Computed values

* ordered Ga1.5Al0.5O3 (Cm): BLYP+D3 calculated widest gap near the Fermi level 2.732 eV, calculated gap between filled and empty levels 2.732 eV [experimental value: Ga1.5Al0.5O3 (alloy, monoclinic beta, C2/m): band gap 5.15 eV (film, XPS energy loss onset)]
* ordered Ge0.5Si0.5O2 (Cmmm), neutral O self-interstitial, 24-atom supercell at +2% (001) epitaxial strain, {001} in tetragonal indexing: PBE0@PBE calculated widest gap near the Fermi level 5.511 eV, calculated gap between filled and empty levels 5.511 eV
* Sc3Al2GaN6 (R3), neutral N vacancy (site 2 of 4), periodic cell with 24 atoms: hybrid DFT (HSE06) calculated widest gap near the Fermi level 1.306 eV, calculated gap between filled and empty levels 0.899 eV, net spin moment of the cell 1 μB, largest spin moment on one atom 0.068 μB
* cubic Li3Bi (Fm-3m), Pb substituting for Li (next to 4 Bi and 4 Li), 1 in 24: HSEsol (remark: doubtful) calculated widest gap near the Fermi level 0.208 eV, net spin moment of the cell 0.250 μB, largest spin moment on one atom 0.046 μB [experimental value: undoped Li3Bi (Fm-3m): band gap 0.7 eV (thermal gap)]
* CdSnF6 (R-3), neutral Sn vacancy, 32-atom supercell at +1.2% (0001) epitaxial strain: HSE06@PBE (remark: doubtful) calculated widest gap near the Fermi level 3.494 eV, net spin moment of the cell 4 μB
* Mg4ZnCdO6 (Pm): DFT-PBEsol calculated widest gap near the Fermi level 2.420 eV, calculated gap between filled and empty levels 2.420 eV
* MgCdZnO3 (P3m1), N on the O site (site 5 of 6), 1-in-18 replacement: DFT-PBE calculated widest gap near the Fermi level 0.332 eV, calculated gap between filled and empty levels 0.000 eV
* MoS2, Cl substituting for S in a sheet, 12.5% Cl: HSEsol (remark: doubtful: the moment doesn't fit the electron count, so bands are partly filled on this k-mesh) calculated widest gap near the Fermi level 1.096 eV, calculated gap between filled and empty levels 0.000 eV, net spin moment of the cell 0.778 μB, largest spin moment on one atom 0.308 μB
* K2PtCl4 (P4/mmm), neutral Cl vacancy, 28-atom cell: HSE03 calculated widest gap near the Fermi level 2.003 eV, calculated gap between filled and empty levels 2.003 eV, net spin moment of the cell 1 μB, largest spin moment on one atom 0.632 μB
* K2TiF6 (P-3m1), Tl on the K site, 1-in-6 replacement: hybrid DFT (HSE06) calculated widest gap near the Fermi level 5.279 eV, calculated gap between filled and empty levels 5.279 eV
* ordered Ge0.5Si2.5N4 (Pm): PBE0@PBE calculated widest gap near the Fermi level 6.174 eV, calculated gap between filled and empty levels 6.174 eV
* Bi2VAsO8 (C2): DFT-PBE calculated widest gap near the Fermi level 2.412 eV, calculated gap between filled and empty levels 2.412 eV